When GeSi (space group P1) (external pressure of 10 GPa) is calculated with SevenNet-0 (machine-learned potential) (remark: doubtful), the softest optical mode frequency at q = 0 (negative if unstable) is 62.52 cm-1.
We ran HSE06@PBE on N2SZr2 (space group P-3m1) (-1.2% equibiaxial strain in (11-20)) and found that its calculated band gap is 1.66 eV. In the lab, N2SZr2 (P63/mmc) shows an optical gap of 2.9 eV (film, nanostructure, 99 nm, ellipsometry).
When h-BN (uniaxially strained by +3% along [0001]) is calculated with rev-vdW-DF2, the V/N is 9.2 Å3/atom. As measured, unstrained BN (P63/mmc) has a volume of 9.04 Å³/atom (diffraction).
We ran EAM (force field) on Al5CoMoTi (space group P4/mmm) and found that its V/N is 16.1 Å3/atom.
When AlIn3Sb4 (space group P3m1) is calculated with HSE, the calculated Eg (direct) is 0.592 eV.
When an isolated sheet of GeS2Se2Sn (in-plane strain: +1.2%, biaxial) is calculated with HSE, the CBM depth below vacuum is 5.40 eV.
When Li2N2Th (space group P-3) (external pressure of 9 GPa) is calculated with GGA-PBEsol, the V/N is 11.9 Å3/atom. When Li2N2Th (P-3) at ambient pressure is measured, the volume is 13.11 Å³/atom (diffraction).
When CdHgZn2Te4 (space group I-4) (+0.75% uniaxial strain along [110]) is calculated with HSE06@PBE, the calculated Eg (direct) is 1.314 eV.
We ran SevenNet-l3i5 (machine-learned potential) on AlN8Sc6Y (space group Pm) and found that its softest optical mode frequency at q = 0 (negative if unstable) is 30.33 cm-1.
When AlBiO3 (space group R-3c) is calculated with GGA-PBE, the V/N is 11.1 Å3/atom.
When HfNiSn half-Heusler is calculated with PET-OMat-S (machine-learned potential), the formation energy is -0.63 eV per atom.
When Ge3Hf3N8 (space group R-3m) is calculated with rSCAN, the V/N is 11.7 Å3/atom.
When TaMoS4 (space group P-6m2) (+3.6% biaxial strain in the (0001) plane, other dimensions held) is calculated with PBE+D3(BJ), the mean nearest-neighbour (NN) spacing is 2.462 angstrom, the shortest Ta–neighbor distance in the first coordination shell is 2.478 angstrom and the largest Ta–ligand distance in the first coordination shell is 2.478 angstrom.
We ran SevenNet-l3i5+D3(BJ) (machine-learned potential) on F2K4Se2Sr (space group P4/mmm) (uniaxially strained by +1.2% along [001]) and found that its strain energy per atom is 0.209 meV/atom and its applied uniaxial stress (σ > 0 for tension) is 0.147 GPa.
When Ag2TaNbO6 (space group R-3) is calculated with SevenNet-l3i5 (machine-learned potential), the G_Hill is 60.24 GPa, the VRH Young's modulus is 161.4 GPa, the elastic stiffness constant C11 is 254.9 GPa, the elastic stiffness constant C12 is 113.7 GPa, the elastic stiffness constant C13 is 133.0 GPa and the elastic stiffness constant C33 is 237.9 GPa.
When CuScO2 (space group P4/mmm) is calculated with MACE-MPA-0 (machine-learned potential) (remark: doubtful: it includes the strain energy of another functional's geometry), the formation energy is -1.97 eV per atom.